Simulation summary

With HSE06, we obtain for Ru₈Si (space group I4/mmm, tetragonal) (-2.4% uniaxial strain along [110]) a cell volume per atom of 13.1 A^3/atom. With PET-OMat-S (machine-learned potential), we obtain for WVSi₃C₅ (space group P3m1, trigonal) a cell volume per atom of 11.2 A^3/atom. Calculations on CrRu2 (space group C2/m) (+1.2% biaxial strain in the (001) plane) with PET-OMat-S (machine-learned potential) yield a cell volume per atom of 13.3 A^3/atom. With sX-LDA, we obtain for IrPb₂ (space group Fm3̄m, cubic) a cell volume per atom of 23.4 A^3/atom. With PET-OMAD-S (machine-learned potential), we obtain for Cs₂AgSnBr₅Cl (space group I4mm, tetragonal) a cell volume per atom of 32.5 A^3/atom. Calculations on V₂CrSi₆ (space group C222, orthorhombic) (+3% biaxial strain in the (100) plane) with PET-OMat-S (machine-learned potential) yield a cell volume per atom of 13.1 A^3/atom. Calculations on Ru₃Al₂Co₇ (space group P3m1, trigonal) with r2SCAN yield a cell volume per atom of 12.0 A^3/atom. Calculations on neon (space group P6₃/mmc, hexagonal) with rVV10 (remark: doubtful: two programs disagree under rVV10) yield a cell volume per atom of 16.7 A^3/atom. Calculations on C₂ZnN₂Se₂ (space group P2₁/c, monoclinic) with rVV10 yield a cell volume per atom of 19.5 A^3/atom. Calculations on Ru₃Ir₂PdNi₆ (space group Pmm2, orthorhombic) with PBEsol yield a cell volume per atom of 12.2 A^3/atom. With LAK, we obtain for Hf₂Mn (space group I4/mmm, tetragonal) a cell volume per atom of 18.8 A^3/atom. With PBEsol, we obtain for TaNb₅P₆ (space group Amm2, orthorhombic) (-1% biaxial strain in the (100) plane) a cell volume per atom of 15.4 A^3/atom. Calculations on MgVO3 (space group Cmcm) (-1% biaxial strain in the (010) plane) with MACE-MPA-0 (machine-learned potential) yield a cell volume per atom of 14.4 A^3/atom. When unstrained MgVO3 (Cmmm) is measured, the volume is 13.88 Å³/atom (diffraction). With rev-vdW-DF2, we obtain for PdN₂F₁₄ (space group I4/m, tetragonal) (+1.5% biaxial strain in the (001) plane) a cell volume per atom of 13.2 A^3/atom. With PET-OMat-S (machine-learned potential), we obtain for Y₃Cu₄Al₂ (space group C2/m, monoclinic) a cell volume per atom of 19.2 A^3/atom. With r2SCAN, we obtain for HfZr₆In (space group Amm2, orthorhombic) (-0.8% uniaxial strain along [001]) a cell volume per atom of 22.8 A^3/atom. With PBEsol, we obtain for Au₉CuAg₂ (space group Cmmm, orthorhombic) (at 16 GPa) a cell volume per atom of 15.3 A^3/atom. With r²SCAN+D3(BJ), we obtain for Bi₃InS₆ (space group R3̄m, rhombohedral) (R-3m order with 0% unlike pairs) a cell volume per atom of 25.1 A^3/atom. With r2SCAN, we obtain for La₃RhS₂ (space group I4/mmm, tetragonal) a cell volume per atom of 26.1 A^3/atom. Calculations on Ba₂UMnS₆ (space group Fm3̄m, cubic) (+1% uniaxial strain along [110]) with SevenNet-0 (machine-learned potential) yield a cell volume per atom of 25.1 A^3/atom. With rev-vdW-DF2, we obtain for β-vanadia (space group P2₁/m, monoclinic) (+1% biaxial strain in the (001) plane) a cell volume per atom of 11.6 A^3/atom. Measurements on unstrained V2O5 (Pmmn) find a volume of 12.80 Å³/atom (292 K, diffraction). With vdW-DF-C09, we obtain for Ca2Sr2SiGe (space group P-4m2) a cell volume per atom of 32.8 A^3/atom. With r2SCAN, we obtain for Hf₂FePtSb₂ (space group I4̄2d, tetragonal) (-1.2% biaxial strain in the (001) plane) a cell volume per atom of 19.6 A^3/atom. With PBEsol, we obtain for Nb₃InC (space group Cmcm, orthorhombic) a cell volume per atom of 15.9 A^3/atom. Calculations on CsMg3CdAs3 (space group Pmm2) with MACE-MPA-0 (machine-learned potential) yield a cell volume per atom of 27.9 A^3/atom. With PET-OMat-S (machine-learned potential), we obtain for LuLi₆Se₈ (space group Fm3̄m, cubic) a cell volume per atom of 28.8 A^3/atom. With mBEEF, we obtain for Ba₂IrNiO₆ (space group Fm3̄m, cubic) a cell volume per atom of 13.2 A^3/atom. With r2SCAN, we obtain for cerium(III) nitride (space group Fm3̄m, cubic) a cell volume per atom of 16.0 A^3/atom. Measurements on it find a volume of 15.73 Å³/atom (diffraction). Calculations on Ta₂IrGe₂ (space group P4/mbm, tetragonal) with PBEsol yield a cell volume per atom of 15.8 A^3/atom. With PBEsol, we obtain for BaSnCl4 (space group P4/mmm) a cell volume per atom of 28.9 A^3/atom. Calculations on W₄MoGe₃ (space group I4/mcm, tetragonal) with r²SCAN+SOC yield a cell volume per atom of 15.0 A^3/atom. Calculations on Cd₂Zr₃O₈ (space group C2/m, monoclinic) with PET-MAD-S 1.6 (machine-learned potential) yield a cell volume per atom of 14.1 A^3/atom.